First-principles data

Compound & Symmetry & Case & experimental value & Functional & Remark & Highest-frequency Γ mode without LO–TO splitting [cm⁻¹] \\
\hline
rhombohedral AlGaSb$_2$ & R3m & +1.5% isotropic strain within the (0001) plane & - & DFT-PBE & without LO-TO splitting & 304 \\
wurtzite AlN & P6$_3$mc & - & AlN (F-43m): highest zone-centre phonon 646 cm⁻¹ (film, infrared spectroscopic ellipsometry) & PET-OMat-S (machine-learned potential) & without LO-TO splitting & 704 \\